DFT results

crystal  space group  functional  estimated ΔE_Stokes(Ce³⁺) [eV]  est. emission FWHM per band (Ce³⁺ doublet, 300 K) [meV]
calcium ferrite-type CaAl2O4  Pnma  an estimate of Ce³⁺'s light (r2SCAN+U ΔSCF and a learned potential's force constants)  0.37  252
La2Mo3O12  C2/c  an estimate of Ce³⁺'s light (PBEsol ΔSCF and a learned potential's force constants)  0.59  349
trigonal MgBaO2  P3_121, trigonal  an estimate of Ce³⁺'s light (r2SCAN+U ΔSCF and a learned potential's force constants)  0.38  250
orthorhombic Ba2SiO4  Pnma  an estimate of Ce³⁺'s light (PBEsol ΔSCF and a learned potential's force constants)  0.45  266
orthorhombic Ga2Sr3N4  Pnna, orthorhombic  an estimate of Ce³⁺'s light (PBEsol ΔSCF and a learned potential's force constants)  0.24  200
monoclinic LaCsP2S6  P2_1/c, monoclinic  an estimate of Ce³⁺'s light (PBEsol ΔSCF and a learned potential's force constants)  0.36  233
hexagonal Gd2O3  P-3m1, trigonal  an estimate of Ce³⁺'s light (PBEsol ΔSCF and a learned potential's force constants)  0.10  134
LuAlO3  Pnma  an estimate of Ce³⁺'s light (r2SCAN+U ΔSCF and a learned potential's force constants)  0.49  281
BaGa2Se4  Cccm  an estimate of Ce³⁺'s light (r2SCAN+U ΔSCF and a learned potential's force constants)  0.08  106
tetragonal BaO2  I4/mmm  an estimate of Ce³⁺'s light (PBEsol ΔSCF and a learned potential's force constants)  0.61  341
colquiriite-type AlSrLiF6  -  an estimate of Ce³⁺'s light (r2SCAN+U ΔSCF and a learned potential's force constants)  0.18  171
α-Y2Si2O7  P-1  an estimate of Ce³⁺'s light (r2SCAN+U ΔSCF and a learned potential's force constants)  0.32  227